{"formula": "SrZnSnBi", "sg": "I4/mmm", "xc": "DFT-r2SCAN", "density [g/cm³]": 6.81, "energy above competing phases [meV/atom]": 122, "cohesive energy [eV/atom]": 2.63, "states at Fermi level [per eV per atom]": 0.25}
{"formula": "La2NiO4", "sg": "No. 138", "xc": "r²SCAN+U", "largest atomic moment [μB]": 1.61, "magnetisation [T]": 0.00, "lead of parallel spins over the best other order [meV per magnetic atom]": -119, "experimental value": "ordered moment = 1.7 μB (for Ni, roughly)"}
{"formula": "ordered Mg0.2Cd0.8Te", "sg": "No. 119", "xc": "r²SCAN+rVV10", "bulk modulus [GPa]": 42}
{"formula": "Al2WO6", "sg": "P-31m", "xc": "DFT-r2SCAN", "lattice thermal conductivity in its best direction at 300 K by the Boltzmann equation in r2SCAN [W/(m K)]": 25.80}
{"formula": "KCuThS3", "sg": "No. 63", "xc": "r²SCAN+rVV10", "volume [Å³ per atom]": 24.4}
{"formula": "3R-LiTiS2 (10-17)", "xc": "DFT-r2SCAN", "surface energy [J/m²]": 0.47}
{"formula": "As2O2S", "sg": "No. 7", "xc": "r²SCAN+rVV10", "bulk modulus [GPa]": 12}
{"formula": "BiSbS3", "sg": "Pnma", "xc": "HSE06+D3", "computed band gap [eV]": 1.77}
{"formula": "ScGaO3", "sg": "P63/mmc", "xc": "DFT-r2SCAN", "computed band gap [eV]": 3.55}
{"formula": "Sr3Al2Ge2", "sg": "Immm", "xc": "DFT-r2SCAN", "density [g/cm³]": 3.87, "energy above competing phases [meV/atom]": -55, "cohesive energy [eV/atom]": 3.51, "states at Fermi level [per eV per atom]": 0.27}
{"formula": "La2ZnPtO6", "sg": "No. 14", "case": "temperature: 300", "xc": "Boltzmann equation in PET-MAD, on a structure that the potential relaxed and DFT didn't", "mean lattice thermal conductivity at 300 K by the Boltzmann equation in a learned potential [W/(m K)]": 3.68, "lattice thermal conductivity in its best direction at 300 K by the Boltzmann equation in a learned potential [W/(m K)]": 4.24, "lattice thermal conductivity in its worst direction at 300 K by the Boltzmann equation in a learned potential [W/(m K)]": 3.34, "ratio of the best direction's lattice thermal conductivity to the worst's at 300 K by the Boltzmann equation in a learned potential": 1.27, "mean lattice thermal conductivity with one isotope of each element at 300 K by the Boltzmann equation in a learned potential [W/(m K)]": 3.69, "mean width of the phonons, as a share of their frequency, at 300 K by the Boltzmann equation in a learned potential [%]": 3.06}
{"formula": "Li4Hg2P2Se", "sg": "No. 164", "xc": "r²SCAN+rVV10", "formation energy [eV per atom]": -0.65}